DFT results

cubic In3Lu [Pm-3m]
functional: LDA+U
volume: 22.3 Å³/atom
observed: volume = 23.59 Å³/atom (diffraction)

rhombohedral Al3InO6 [R3]
functional: PBEsol
lowest optical phonon at the zone centre (negative if imaginary): 175.8 cm⁻¹

hexagonal ReAsF [P-6m2], at 1.5 GPa
functional: r2SCAN+rVV10
calculated band gap: 0.00 eV

TiV2 [Fd-3m], +0.75% uniaxial strain along [111]
functional: rev-vdW-DF2
density of states within about 0.2 eV of the Fermi level: 2.669 states/eV per atom